* Cd8Se3Te5 (Pm), Pm order with 50% unlike pairs: LAK (remark: doubtful: it includes the strain energy of another functional's geometry) E_form -0.67 eV per atom
* WTa (Cmmm, no. 65): EAM (force field) (remark: without LO-TO splitting) top zone-centre optical mode 199 cm^-1
* Janus SnSSe (P3m1): r2SCAN+D3(BJ) cell volume per atom 24.5 Å3/atom
* NbLiO3 (C2/c, no. 15): PBEsol cell volume per atom 11.9 Å3/atom [observed: NbLiO3 (R3c): volume = 10.55 Å³/atom (diffraction)]